Calculated properties

RPBE predicts that orthorhombic CuFe2S3 has an elastic modulus C33 of 90.3 GPa, an elastic modulus C44 of 24.2 GPa and an elastic modulus C66 of 17.9 GPa.

r2SCAN gives alpha-antimony telluride an elastic modulus C33 of 12.8 GPa, an elastic modulus C44 of 7.0 GPa and an elastic modulus C66 of 24.4 GPa.

When NaClO3 (P213) is measured, the C44 is 11.7 GPa (at 298 K, by ultrasonic pulse superposition, on a single crystal). RPBE predicts that cubic sodium chlorate has an elastic modulus C33 of 30.4 GPa, an elastic modulus C44 of 9.5 GPa and an elastic modulus C66 of 9.5 GPa.

PBE0 gives cubic cobalt(II,III) oxide an elastic modulus C33 of 328 GPa, an elastic modulus C44 of 123 GPa and an elastic modulus C66 of 123 GPa.